WC+SOC predicts that WSnTe<sub>4</sub> (#156) (at 1.5 GPa) (remark: doubtful: the result may have an error that comes from the set-up or the analysis) has a DOS within ~0.2 eV of E<sub>F</sub> of 0.613 states/eV per atom.
PBE predicts that VW (Cmmm) (-1.5% biaxial strain in the (001) plane) has a DOS within ~0.2 eV of E<sub>F</sub> of 0.904 states/eV per atom, a ⟨v<sub>F</sub>⟩ of 4.907 10⁵ m/s, an E<sub>strain</sub> of 8.047 meV atom⁻¹ and an average in-plane stress (σ<sub>xx</sub> + σ<sub>yy</sub>)/2 (tensile > 0) of -5.532 GPa.
LDA gives FeSe (P63/mmc) a DOS within ~0.2 eV of E<sub>F</sub> of 1.192 states/eV per atom, a ⟨v<sub>F</sub>⟩ of 2.504 10⁵ m/s, a spin polarization near E<sub>F</sub> of -41.39 % and a largest local spin magnetic moment μ<sub>spin</sub> of 1.760 μB.
PBE gives MgEu (#221) (remark: doubtful) a DOS within ~0.2 eV of E<sub>F</sub> of 1.630 states/eV per atom and a spin polarization near E<sub>F</sub> of 56.67 %.
MS2 predicts that BaSrNb<sub>2</sub>O<sub>6</sub> (#123) has a DOS within ~0.2 eV of E<sub>F</sub> of 0.261 states/eV per atom.
r²SCAN+rVV10 gives ordered Si<sub>0.5</sub>Ge<sub>0.3</sub>Sn<sub>0.2</sub> (#160) (-0.75% biaxial strain in the (0001) plane) a DOS within ~0.2 eV of E<sub>F</sub> of 0.055 states/eV per atom.
r²SCAN+rVV10 predicts that HfGeN2 (P4/mmm) has a DOS within ~0.2 eV of E<sub>F</sub> of 0.327 states/eV per atom and a ⟨v<sub>F</sub>⟩ of 7.452 10⁵ m/s.
LDA predicts that CuAu-type NiPt (remark: doubtful) has a DOS within ~0.2 eV of E<sub>F</sub> of 1.849 states/eV per atom, a spin polarization near E<sub>F</sub> of -9.14 % and a largest local spin magnetic moment μ<sub>spin</sub> of 0.217 μB. Experiment gives Ni0.5Pt0.5 (alloy, Fm-3m) an ordered moment of 0.28 μB (for Ni, magnetic diffuse neutron scattering).
LDA gives PtNi<sub>3</sub>Si<sub>4</sub> (#99) a DOS within ~0.2 eV of E<sub>F</sub> of 0.298 states/eV per atom.
r2SCAN predicts that PdAg<sub>2</sub>Cu<sub>3</sub>Sn<sub>2</sub> (#6) (+4.5% shear strain between [010] and [001]) has a DOS within ~0.2 eV of E<sub>F</sub> of 0.288 states/eV per atom, an E<sub>strain</sub> of 3.715 meV atom⁻¹ and a tangential stress of 1.628 GPa.
PBE predicts that PdCoOS (R3m) (remark: doubtful) has a DOS within ~0.2 eV of E<sub>F</sub> of 0.368 states/eV per atom.
r²SCAN+rVV10 gives ordered Ga<sub>2</sub>S<sub>1.5</sub>Te<sub>1.5</sub> (#71) (at 2 GPa) a DOS within ~0.2 eV of E<sub>F</sub> of 0.336 states/eV per atom.
PBE+D3(BJ) gives ordered TiCl<sub>1.5</sub>I<sub>1.5</sub> (#38) (+1% uniaxial strain along [100]) (remark: doubtful) a DOS within ~0.2 eV of E<sub>F</sub> of 0.560 states/eV per atom and a spin polarization near E<sub>F</sub> of 46.12 %.
PW91 gives TiN (Fm-3m) (on the lattice of HfN) a DOS within ~0.2 eV of E<sub>F</sub> of 0.554 states/eV per atom and a ⟨v<sub>F</sub>⟩ of 5.697 10⁵ m/s.
PBE gives CrMnTe<sub>2</sub> (#160) a DOS within ~0.2 eV of E<sub>F</sub> of 0.510 states/eV per atom, a ⟨v<sub>F</sub>⟩ of 3.430 10⁵ m/s and a largest local spin magnetic moment μ<sub>spin</sub> of 4.283 μB.
optB86b-vdW gives ZrWN<sub>2</sub> (#164) a DOS within ~0.2 eV of E<sub>F</sub> of 0.293 states/eV per atom.
WC predicts that a 2D slab of VWSe<sub>4</sub> (on the lattice of NbWSe4) has a DOS within ~0.2 eV of E<sub>F</sub> of 0.627 states/eV per atom.
PBEsol gives Ge3C (P-4m2) (+1.2% biaxial strain in the (110) plane) a DOS within ~0.2 eV of E<sub>F</sub> of 0.086 states/eV per atom, an E<sub>strain</sub> of 2.614 meV atom⁻¹ and an average in-plane stress (σ<sub>xx</sub> + σ<sub>yy</sub>)/2 (tensile > 0) of 2.151 GPa.
optB88-vdW predicts that HfZrTi<sub>2</sub>Si<sub>4</sub> (#47) has a DOS within ~0.2 eV of E<sub>F</sub> of 0.535 states/eV per atom.
PBEsol predicts that L12 AuCu<sub>3</sub> (at 16 GPa) has a DOS within ~0.2 eV of E<sub>F</sub> of 0.230 states/eV per atom, a ⟨v<sub>F</sub>⟩ of 8.988 10⁵ m/s, a polarization-averaged intraband plasma energy of 7.281 eV and a ρ<sub>0λ</sub> averaged over transport directions of 9.720 10⁻¹⁶ Ω m².
r2SCAN predicts that Nb<sub>6</sub>CN<sub>2</sub> (#149) has a DOS within ~0.2 eV of E<sub>F</sub> of 0.310 states/eV per atom.
rSCAN gives L12 TiZn<sub>3</sub> a DOS within ~0.2 eV of E<sub>F</sub> of 0.768 states/eV per atom and a ⟨v<sub>F</sub>⟩ of 3.760 10⁵ m/s.
RPBE gives MnSe (#194) (+1.2% biaxial strain in the (11-20) plane) (remark: not the ground state) a DOS within ~0.2 eV of E<sub>F</sub> of 0.670 states/eV per atom, a ⟨v<sub>F</sub>⟩ of 4.085 10⁵ m/s, a spin polarization near E<sub>F</sub> of 1.95 % and a largest local spin magnetic moment μ<sub>spin</sub> of 3.677 μB.
r2SCAN predicts that NbAg (P4/nmm) (+1% biaxial strain in the (001) plane, other dimensions held) has a DOS within ~0.2 eV of E<sub>F</sub> of 0.718 states/eV per atom, a ⟨v<sub>F</sub>⟩ of 4.267 10⁵ m/s, an E<sub>strain</sub> of 3.220 meV atom⁻¹ and an average in-plane stress (σ<sub>xx</sub> + σ<sub>yy</sub>)/2 (tensile > 0) of 3.103 GPa.
LDA predicts that Ti<sub>6</sub>SnSb (#187) (at 7.5 GPa) has a DOS within ~0.2 eV of E<sub>F</sub> of 1.170 states/eV per atom.
PBEsol predicts that Cs2IrCl6 (Fm-3m) has a DOS within ~0.2 eV of E<sub>F</sub> of 0.743 states/eV per atom, a spin polarization near E<sub>F</sub> of -82.25 % and a largest local spin magnetic moment μ<sub>spin</sub> of 0.581 μB.
PBEsol predicts that VPtSi (F-43m) (on the lattice of VCoSi) has a DOS within ~0.2 eV of E<sub>F</sub> of 0.825 states/eV per atom, a ⟨v<sub>F</sub>⟩ of 2.447 10⁵ m/s and a largest local spin magnetic moment μ<sub>spin</sub> of 0.548 μB.
PBE predicts that Mo2Re (Fmmm) (+2% biaxial strain in the (001) plane, other dimensions held) has a DOS within ~0.2 eV of E<sub>F</sub> of 0.902 states/eV per atom and a ⟨v<sub>F</sub>⟩ of 6.385 10⁵ m/s.
r2SCAN predicts that Rb4VS4 (P-43m) (+2% biaxial strain in the (110) plane) has a DOS within ~0.2 eV of E<sub>F</sub> of 0.581 states/eV per atom, a spin polarization near E<sub>F</sub> of 100 % and a largest local spin magnetic moment μ<sub>spin</sub> of 1.081 μB.
PBE predicts that a 2D slab of SrHfTe<sub>6</sub> has a DOS within ~0.2 eV of E<sub>F</sub> of 0.385 states/eV per atom.
optB86b-vdW gives ordered Hf<sub>0.25</sub>Ti<sub>0.75</sub>N (#166) (+1% uniaxial strain along [0001]) a DOS within ~0.2 eV of E<sub>F</sub> of 0.390 states/eV per atom.
PBE predicts that Fe (Fm-3m) (remark: doubtful) has a DOS within ~0.2 eV of E<sub>F</sub> of 1.608 states/eV per atom, a ⟨v<sub>F</sub>⟩ of 3.770 10⁵ m/s, a polarization-averaged intraband plasma energy of 8.497 eV and a ρ<sub>0λ</sub> averaged over transport directions of 3.102 10⁻¹⁶ Ω m². In experiments on Fe (Im-3m), the plasma energy is 4.09 eV (Drude fit by eye to infrared optical constants).